DFT results

AlGaInAs3 (Imm2), (100) slab, 8.2 Å film | HSEsol | ionization energy: 5.48 eV
Ga2AlP3 (P3m1), (11-20) surface, 7.8 Å film | DFT-PBE | ionization energy: 5.51 eV
GaSe (P-6m2), two-dimensional (2D) nanosheet, 4 layers | HSE06@PBE | ionization energy: 5.54 eV [expt.: GaSe (P-6m2): ionisation energy 5.4 eV (ultraviolet photoemission in ultrahigh vacuum)]
Al3Ga3As2PSb3 (P31m), (10-10) slab, 6.3 Å film | DFT-PBE | ionization energy: 5.03 eV